Computed values

[MACE-MPA-0 (machine-learned potential)] Pt3Mn6WMo2 (C2/m): arithmetic mean of the Voigt and Reuss shear moduli = 83.04 GPa, VRH Young's modulus = 215.2 GPa, ω_max(Γ) of the simulation cell = 244.8 cm-1, mixing enthalpy with respect to P4/mmm MoMn2Pt and P4/mmm WMn2Pt = 3.891 meV/atom, Poisson's ratio (Voigt–Reuss–Hill average) = 0.296, speed of sound (longitudinal, polycrystalline) = 4.742 km/s
[r2SCAN+SOC] ScCoIr2B2 (Cccm), -1% biaxial strain in the (010) plane: calculated band-gap energy = 0.00 eV
[MACE-MPA-0+D3(BJ) (machine-learned potential)] Al2B2PAs3 (Cm): B_0 = 85 GPa
[r2SCAN+D3(BJ)] Pt4Se7S (P3m1): cell volume per atom = 20.8 Å³ per atom
[BLYP] Mo2HfSiC4 (P3m1): density of electronic states g(E) within roughly 0.2 eV on either side of the Fermi level = 0.356 states/eV per atom
[r2SCAN] InGa3As4 (Pm): cell volume per atom = 24.1 Å³ per atom
[LDA] InCa3O (Pm-3m): ΔE_f = -1.58 eV atom⁻¹
[PBE0] Bi2O2Se (I4/mmm), 10 GPa: calculated band-gap energy = 1.88 eV
[r2SCAN-L] Al2FeMn (P4/mmm): magnetic moment per atom = 0.63 Bohr magnetons per atom; vs experiment: Al2FeMn (alloy, Pm-3m): saturation moment per atom 0.44 μB (2 K, SQUID)
[PBEsol] Rh2CoAl3 (P-3m1) (remark: without LO-TO splitting): top zone-centre optical mode = 350 cm-1
[r2SCAN] BiTlMgCl6 (P312), -2.4% (11-20) biaxial strain: elastic strain energy = 2.167 meV/atom, mean in-plane stress σ_∥ (positive = tensile) = -0.458 GPa
[PBEsol] HgZnPt2Hf2 (C2/m) (remark: without LO-TO splitting): top zone-centre optical mode = 203 cm-1
[HSE06] ScYCSe (P63mc) (remark: doubtful): calculated minimum direct energy gap = 1.270 eV
[HSE06] Ir10CrTa (C2/m): ΔE_f = -0.31 eV atom⁻¹
[r2SCAN+rVV10] Ti3STe5 (P3m1), using the Zr3STe5 cell parameters: calculated band-gap energy = 0.00 eV
[r2SCAN] Co2TaMg (P4/mmm), -0.8% (001) biaxial strain: cell volume per atom = 14.2 Å³ per atom